DFT results

Crystal  Symmetry  Case  Method  Remark  Highest zone-center phonon frequency [cm-1]  expt.
MgOsO3  R-3  -  SevenNet-l3i5 (machine-learned potential)  doubtful: it relaxed to a cell whose proportions differ from the given one's by over 8%; without LO-TO splitting  636  -
Ti3GaN4  #221  -  GFN1-xTB (tight binding)  without LO-TO splitting  462  -
rock-salt ZrN  -  +3% isotropic strain within the (110) plane  SevenNet-l3i5 (machine-learned potential)  without LO-TO splitting  430  -
SiGe  #51  -  DFT (PBEsol)  without LO-TO splitting  479  Si0.5Ge0.5 (diamond-type random alloy, Fd-3m): highest zone-centre phonon = 490 cm⁻¹ (film, 300 K, Raman scattering)
rock-salt CsCl  Fm-3m  at 1.5 GPa  DFT (PBEsol)  without LO-TO splitting  120  CsCl (Pm-3m): highest zone-centre phonon = 101 cm⁻¹ (film, far-infrared transmission)
CdZnSe2  #160  +2% isotropic strain within the (0001) plane  PET-OMAD-S+D3(BJ) (machine-learned potential)  without LO-TO splitting  218  -
VWO5  I4mm  -  SevenNet-l3i5 (machine-learned potential)  without LO-TO splitting  968  -
MoS2  -  2D form  PET-OMat-S (machine-learned potential)  without LO-TO splitting  460  -